Calculated properties

orthorhombic MgGeN2 (Pna21), (100) surface, 13.7 Å film | WC | theoretical direct band gap: 1.545 eV [experimental value: MgGeN2 (Pna21): band gap = 4.28 eV (film, optical transmittance)]
KZnP (potassium zinc phosphide) (P6_3/mmc), neutral native Zn interstitial, biaxially strained by -1% in the (0001) plane, supercell of 24 atoms, pure-element chemical potentials | GGA-PBE | energy of formation: 2.26 eV